Relaxed structures from a DFT study of W on Ti's site in Pb2ZrTiO6 (R3m)

They can include metastable forms and reference structures, such as a clean host or a free molecule. Learned potentials proposed many of the starting structures, and made any amorphous part.

A periodic cell (O36Pb12Ti5WZr6, charge -2), relaxed in DD-RSH-CAM with forces of up to 0.14 eV/Å left:
60
Lattice="5.7339 -6.621 -4.7477 -2.867 8.2762 -4.7477 5.7339 6.621 4.7477" pbc="T T T"
O 4.235 2.426 -7.594
W 2.851 1.647 -6.363
O 5.78 -1.683 -5.315
O 2.909 3.344 -5.267
O 1.386 5.764 -5.289
O 4.285 5.834 -5.35
O 7.133 5.773 -5.335
O 4.324 0.72 -5.226
Pb 2.808 -1.547 -4.75
Pb -0.009 3.435 -4.775
Pb 5.728 3.327 -4.726
Pb 2.867 8.273 -4.704
Zr 5.683 0.006 -3.878
Zr 2.862 4.943 -3.916
Zr 8.596 5.017 -3.904
O 7.278 -0.861 -2.902
O 5.759 1.757 -2.884
O 1.384 4.049 -2.865
O 7.124 4.03 -2.904
O 4.453 4.154 -2.875
O 2.884 6.719 -2.899
O 4.227 9.026 -2.906
O 1.535 9.075 -2.906
O 7.229 9.126 -2.878
O 4.255 -0.942 -2.816
O 8.607 6.673 -2.81
Pb 5.713 -3.205 -2.385
Pb 2.79 1.687 -2.396
Pb 8.488 1.729 -2.413
Pb 5.644 6.608 -2.398
Pb -0.021 6.636 -2.345
Ti -0.025 3.352 -1.571
Ti 2.851 -1.634 -1.531
Ti 8.615 -1.634 -1.52
Ti 5.704 3.317 -1.511
Ti 2.861 8.286 -1.518
O 2.842 0.014 -0.591
O 8.637 -0.01 -0.599
O 1.395 2.393 -0.603
O 10.065 2.426 -0.588
O 4.283 2.507 -0.615
O 7.151 2.465 -0.608
O 5.793 4.935 -0.58
O 4.266 7.412 -0.589
O 1.439 7.464 -0.604
O 2.908 9.908 -0.593
O 4.304 12.363 -0.567
O 7.181 7.368 -0.496
Pb -0.057 0.302 -0.179
Pb 2.832 4.997 0.035
Zr 5.736 6.654 0.845
Zr 2.846 1.653 0.865
Zr 8.606 1.692 0.858
O 2.818 3.401 1.84
O 8.561 3.415 1.877
O 4.229 5.678 1.851
O 7.231 5.726 1.901
O 5.747 8.342 1.886
O 4.412 10.716 1.864
Pb 5.74 3.371 2.352

A periodic cell (O36Pb12Ti5WZr6, charge -2, net moment 2 μB), relaxed in DD-RSH-CAM with forces of up to 0.12 eV/Å left:
60
Lattice="5.7339 -6.621 -4.7477 -2.867 8.2762 -4.7477 5.7339 6.621 4.7477" pbc="T T T"
O 4.271 2.45 -7.643
W 2.86 1.651 -6.359
O 7.138 5.763 -5.36
O 5.809 -1.619 -5.306
O 4.377 0.746 -5.251
O 2.919 3.445 -5.292
O 1.403 5.795 -5.322
O 4.294 5.852 -5.346
Pb 2.819 -1.515 -4.742
Pb 5.715 3.287 -4.728
Pb 0.005 3.394 -4.742
Pb 2.888 8.258 -4.717
Zr 5.706 -0.001 -3.853
Zr 2.891 4.959 -3.891
Zr 8.569 5.014 -3.908
O 4.219 -0.918 -2.862
O 7.272 -0.883 -2.888
O 5.736 1.759 -2.881
O 7.1 4.032 -2.91
O 1.405 4.07 -2.914
O 4.427 4.119 -2.878
O 2.878 6.732 -2.893
O 1.539 9.038 -2.893
O 4.211 9.032 -2.896
O 7.202 9.101 -2.905
O 8.575 6.614 -2.816
Pb 5.761 -3.275 -2.357
Pb 2.778 1.687 -2.393
Pb 8.57 1.782 -2.391
Pb 5.71 6.646 -2.366
Pb -0.005 6.64 -2.331
Ti -0.011 3.368 -1.564
Ti 2.863 -1.644 -1.498
Ti 8.605 -1.609 -1.502
Ti 5.706 3.312 -1.508
Ti 2.856 8.291 -1.51
O 2.895 -0.029 -0.599
O 8.577 -0.025 -0.581
O 1.458 2.314 -0.564
O 9.989 2.338 -0.565
O 4.303 2.483 -0.609
O 7.139 2.477 -0.599
O 5.728 4.924 -0.582
O 4.27 7.427 -0.585
O 1.458 7.468 -0.58
O 2.869 9.92 -0.628
O 4.304 12.382 -0.608
O 7.089 7.339 -0.507
Pb -0.039 0.333 -0.139
Pb 2.817 4.986 0.039
Zr 2.887 1.658 0.865
Zr 8.573 1.711 0.87
Zr 5.71 6.642 0.857
O 2.846 3.404 1.838
O 4.346 10.69 1.787
O 8.549 3.427 1.865
O 4.214 5.706 1.878
O 7.236 5.749 1.882
O 5.739 8.348 1.875
Pb 5.735 3.371 2.346

A periodic cell (O36Pb12Ti5WZr6, charge -4), relaxed in DD-RSH-CAM with forces of up to 0.16 eV/Å left:
60
Lattice="5.7339 -6.621 -4.7477 -2.867 8.2762 -4.7477 5.7339 6.621 4.7477" pbc="T T T"
O 4.263 2.431 -7.617
W 2.868 1.64 -6.369
O 5.744 -1.672 -5.334
O 4.27 0.731 -5.268
O 2.843 3.383 -5.281
O 7.146 5.709 -5.337
O 1.376 5.762 -5.306
O 4.318 5.816 -5.288
Pb 2.859 -1.554 -4.75
Pb 0.048 3.41 -4.755
Pb 5.819 3.374 -4.763
Zr 5.712 0.007 -3.922
Zr 2.889 4.966 -3.946
Zr 8.606 5.012 -3.916
O 4.24 -0.943 -2.853
O 7.245 -0.885 -2.883
O 5.688 1.732 -2.904
O 7.123 3.99 -2.885
O 1.359 4.063 -2.87
O 4.392 4.105 -2.865
O 2.804 6.704 -2.878
O 4.259 8.991 -2.88
O 1.514 9.052 -2.905
O 7.249 9.07 -2.852
O 8.56 6.637 -2.816
Pb 5.792 -3.229 -2.356
Pb 2.909 1.71 -2.394
Pb 8.588 1.748 -2.379
Pb 0.128 6.611 -2.386
Pb 5.666 6.612 -2.357
Ti 2.874 -1.646 -1.554
Ti 8.607 -1.62 -1.557
Ti -0.004 3.334 -1.582
Ti 5.731 3.321 -1.57
Ti 2.865 8.29 -1.581
O 2.821 -0.001 -0.618
O 8.618 0.012 -0.597
O 1.383 2.366 -0.596
O 4.3 2.403 -0.595
O 7.148 2.386 -0.584
O 10.062 2.423 -0.566
O 5.73 4.928 -0.588
O 4.254 7.324 -0.577
O 1.427 7.399 -0.554
O 2.836 9.934 -0.599
O 4.306 12.367 -0.589
O 7.118 7.385 -0.503
Pb 0.072 0.277 -0.154
Pb 5.791 0.126 -0.021
Pb 2.886 5.097 0.003
Zr 2.873 1.676 0.835
Zr 8.62 1.672 0.84
Zr 5.738 6.643 0.833
O 4.379 10.683 1.844
O 2.804 3.395 1.859
O 8.578 3.398 1.851
O 4.238 5.673 1.865
O 7.244 5.719 1.855
O 5.693 8.34 1.886
Pb 5.728 3.367 2.387

A periodic cell (O36Pb12Ti5WZr6, charge -4), relaxed in DD-RSH-CAM:
60
Lattice="5.7339 -6.621 -4.7477 -2.867 8.2762 -4.7477 5.7339 6.621 4.7477" pbc="T T T"
O 4.235 2.448 -7.665
W 2.878 1.652 -6.353
O 5.696 -1.621 -5.329
O 4.236 0.759 -5.263
O 2.814 3.339 -5.343
O 7.198 5.641 -5.318
O 1.376 5.755 -5.343
O 4.207 5.751 -5.327
Pb 2.838 -1.608 -4.718
Pb -0.001 3.372 -4.733
Pb 5.843 3.43 -4.745
Zr 5.701 0.028 -3.906
Zr 2.884 4.98 -3.933
Zr 8.615 5.033 -3.908
O 4.212 -0.935 -2.866
O 7.19 -0.897 -2.921
O 5.695 1.741 -2.893
O 7.157 4.021 -2.935
O 1.36 4.087 -2.94
O 4.359 4.109 -2.923
O 2.777 6.681 -2.874
O 1.496 9.044 -2.922
O 4.284 8.958 -2.912
O 7.261 9.017 -2.897
O 8.567 6.675 -2.812
Pb 5.834 -3.163 -2.404
Pb 2.907 1.729 -2.362
Pb 0.171 6.642 -2.378
Pb 8.589 1.747 -2.335
Pb 5.677 6.629 -2.33
Ti 5.74 3.332 -1.561
Ti -0.007 3.37 -1.575
Ti 2.876 -1.653 -1.51
Ti 8.609 -1.601 -1.544
Ti 2.874 8.317 -1.547
O 2.852 -0.06 -0.598
O 8.611 0.021 -0.572
O 1.418 2.293 -0.578
O 4.237 2.365 -0.581
O 5.786 4.964 -0.572
O 2.891 9.961 -0.589
O 4.318 12.377 -0.615
O 10.035 2.341 -0.546
O 7.207 2.355 -0.537
O 4.308 7.267 -0.546
O 1.359 7.369 -0.546
O 7.12 7.383 -0.518
Pb 0.033 0.339 -0.182
Pb 5.793 0.144 0.001
Pb 2.905 5.146 0.019
Zr 2.882 1.694 0.852
Zr 8.612 1.667 0.867
Zr 5.762 6.639 0.853
O 4.286 5.671 1.837
O 4.362 10.689 1.79
O 2.817 3.395 1.859
O 8.587 3.398 1.856
O 7.262 5.703 1.873
O 5.711 8.349 1.87
Pb 5.698 3.38 2.387

A periodic cell (O36Pb12Ti5WZr6, charge -2, net moment 4 μB), relaxed in DD-RSH-CAM with forces of up to 0.13 eV/Å left:
60
Lattice="5.7339 -6.621 -4.7477 -2.867 8.2762 -4.7477 5.7339 6.621 4.7477" pbc="T T T"
O 4.227 2.442 -7.62
W 2.876 1.636 -6.339
O 5.72 -1.628 -5.297
O 4.3 0.845 -5.258
O 2.926 3.425 -5.304
O 1.407 5.783 -5.335
O 7.142 5.79 -5.333
O 4.289 5.873 -5.325
Pb 2.87 -1.643 -4.706
Pb 5.779 3.247 -4.709
Pb -0.002 3.376 -4.712
Pb 2.859 8.264 -4.717
Zr 5.729 0 -3.855
Zr 2.913 4.932 -3.888
Zr 8.581 5.014 -3.884
O 4.215 -0.931 -2.873
O 7.26 -0.874 -2.87
O 5.694 1.754 -2.86
O 7.119 3.997 -2.896
O 1.392 4.084 -2.915
O 2.793 6.697 -2.89
O 4.292 8.962 -2.917
O 1.489 9.057 -2.933
O 7.271 9.09 -2.877
O 4.434 4.141 -2.849
O 8.56 6.621 -2.785
Pb 5.782 -3.231 -2.359
Pb 2.836 1.649 -2.373
Pb 8.631 1.797 -2.406
Pb 5.658 6.618 -2.373
Pb 0.144 6.637 -2.347
Ti -0.002 3.368 -1.552
Ti 2.871 -1.646 -1.481
Ti 8.616 -1.611 -1.485
Ti 5.734 3.301 -1.481
Ti 2.874 8.321 -1.549
O 2.904 -0.028 -0.6
O 8.615 -0.025 -0.581
O 1.432 2.277 -0.56
O 10.003 2.334 -0.553
O 7.152 2.445 -0.584
O 4.301 2.487 -0.589
O 5.804 4.904 -0.564
O 7.115 7.463 -0.566
O 2.856 9.996 -0.608
O 4.303 12.416 -0.598
O 4.315 7.259 -0.546
O 1.356 7.395 -0.512
Pb 0.01 0.285 -0.157
Pb 2.868 5.133 0.023
Zr 2.87 1.719 0.878
Zr 8.6 1.666 0.867
Zr 5.74 6.633 0.861
O 8.551 3.403 1.848
O 4.329 10.658 1.802
O 2.841 3.408 1.89
O 4.24 5.709 1.882
O 7.282 5.768 1.867
O 5.726 8.343 1.865
Pb 5.719 3.348 2.386
